DFT results

Calculations on GeSiO4(010) (space group #65) (15.3 Å thick layer) with PBE yield a surface energy per unit area of 0.95 J/m^2.
Calculations on B_i^{×} in Na3BN2 (space group #14) (24-atom cell, μ_i = μ_i(pure element)) with TPSS (remark: doubtful: it includes the strain energy of another functional's geometry) yield a formation energy E_f of 2.83 eV.
Calculations on the (110) surface of CdO (space group Fm-3m) (11.7 Å film) with PBE+D3 yield a workfunction of 4.79 eV.
With LDA, we obtain for NiPt (space group #166) a V/N of 12.7 A^3/atom.
With LDA, we obtain for Ta2Se3S2 (space group #12) (remark: doubtful: it includes the strain energy of another functional's geometry) a ΔH_f of -0.74 eV per atom.
Calculations on a sheet of BeCl2 (space group #164) (4L) with PBEsol+D3(BJ) yield an E_vac − E_CBM of 1.76 eV.
With LDA+SOC, we obtain for PdSi(001) (space group #59) (20.0 Å thick layer) a workfunction of 4.40 eV.
Experimentally, CoAs2 (P21/c) has a = 5.911, b = 5.868, c = 5.959 Å (powder, on the paper's own axes) and a density of 7.2 g/cm³. With PBEsol, we obtain for clinosafflorite (CoAs2) a lattice parameter a of 5.855 Å, a b-axis lattice constant of 5.807 Å, a unit cell dimension c of 5.914 Å, a ρ_calc of 7.687 g/cc, a mean nearest-neighbour distance of 2.310 Å and a ∠(a, c) of the conventional cell of 116.2 °.
Calculations on Na2MnCl4(010) (space group #55) (12.0 Å thick layer) with PBE yield a valence band maximum below the vacuum level of 5.73 eV.
With PBEsol, we obtain for the (010) surface of ZrHfO4 (space group P21/m) (5.2 Å film) a surface energy per unit area of 1.84 J/m^2.
In the lab, LiNbO3 (R3c) shows an electron affinity of 1.5 eV. With HSE06@PBE, we obtain for ferroelectric LiNbO3(11-20) (space group #161) (10.4 Å thick layer) an E_vac − E_CBM of 2.80 eV.
With PBE, we obtain for InAlS3 (space group #161) a bulk elastic modulus of 81 GPa.
With PBE, we obtain for Ti2NO(11-20) (space group #166) (7.5 Å thick layer) a workfunction of 3.01 eV.
With MACE-MPA-0 (machine-learned potential), we obtain for ZrSc7N8 (space group #225) a V/N of 11.6 A^3/atom.
With LDA, we obtain for the (11-20) surface of CuCrS2 (space group R3m) (5.2 Å film) (remark: doubtful: it includes the strain energy of another functional's geometry) a surface energy per unit area of 0.92 J/m^2.
With PBEsol, we obtain for MgBiSbO6 (space group #102) a ΔH_f of -1.56 eV per atom.